DFT results

Q: What does PBE0 give for Cu2CdSiSSe3 (space group Cm) (-0.8% uniaxial strain along [100])?
A: The lowest optical phonon frequency at Γ (imaginary shown as negative) is 52.24 cm^-1.

Q: What does MS1 give for tetragonal GeSi9 (space group #82)?
A: The ΔE_f is 0.01 eV per atom.

Q: What does r²SCAN+D3(BJ)-ATM give for tetragonal Ta-V compound Ta5V (space group #123) (uniaxial [110] strain of +1.5%)?
A: The volume per atom is 17.2 Å³/atom.

Q: What does r²SCAN give for triclinic cadmium magnesium zinc sulfide Cd2Mg3ZnS6 (space group #1)?
A: The mean interatomic distance between magnesium and its 4 nearest neighbouring atoms is 2.446 Å.

Q: What does DSH give for tetragonal K2RbFrOBr2 (space group #107) (cell parameters taken from FrRbK2OI2)?
A: The calculated minimum direct band gap is 4.291 eV.

Q: What does HISS+SOC give for tetragonal Ta-In-Al compound Ta2InAl (space group #119) (cell parameters taken from Zr2InAl)?
A: The calculated bandgap energy is 0.00 eV.

Task: estimate the r²SCAN result for cubic ruthenium palladium arsenide RuPdAs (space group #216).
Answer: DOS near E_F (about ±0.2 eV) 0.449 states/eV per atom and average band velocity magnitude at E_F 6.419 10⁵ m/s

Task: estimate the PBEsol result for hexagonal V4N2AsSb (space group #187) (remark: without LO-TO splitting).
Answer: maximum zone-center phonon frequency (no LO-TO splitting) 581 cm^-1

Task: estimate the HSE06 result for trigonal La-Y-Ga-Zn compound LaYGa2Zn2 (space group #164) (remark: doubtful: it includes the strain energy of another functional's geometry).
Answer: ΔE_f -0.64 eV per atom

Task: estimate the vdW-DF3-opt2 result for trigonal La3As2P (space group #164).
Answer: DOS near E_F (about ±0.2 eV) 0.102 states/eV per atom

Task: estimate the PBEsol+DMFT result for cubic osmium palladium arsenide OsPdAs (space group #216).
Answer: largest screened d-shell local moment in the paramagnetic phase 0.000 μ_B, largest instantaneous d-shell moment m_inst 0.783 μ_B and m*/m_band 1.007

Q: What does HSE06 give for monoclinic LiC2O2 (space group #12) (+1% (010) biaxial strain)?
A: The a is 7.394 Å, the length of lattice vector b is 9.455 Å, the c-axis length is 3.382 Å, the density is 1.827 g cm⁻³, the average nearest-neighbor distance is 1.389 Å and the minimum first-shell distance around O is 1.243 Å.
In experiments on LiC2O2 (C2/m), a = 7.107, b = 9.563, c = 3.297 Å (295 K, X-ray powder diffraction, on the paper's own axes).

Q: What does BEEF-vdW give for RhIn2 (space group P4/mmm)?
A: The volume per atom is 22.3 Å³/atom.

Q: What does PBEsol give for monoclinic SnSr2SiGe (space group #6)?
A: The Debye temperature from elastic constants is 265.0 K.

Q: What does PBEsol give for cubic Ni-In compound Ni3In (space group #221) (uniaxial [001] strain of +2.4%) (remark: without LO-TO splitting)?
A: The maximum zone-center phonon frequency (no LO-TO splitting) is 257 cm^-1.

Task: estimate the PBEsol result for rhombohedral Cu-In-Sn compound CuInSn (space group #166).
Answer: incompressibility 73 GPa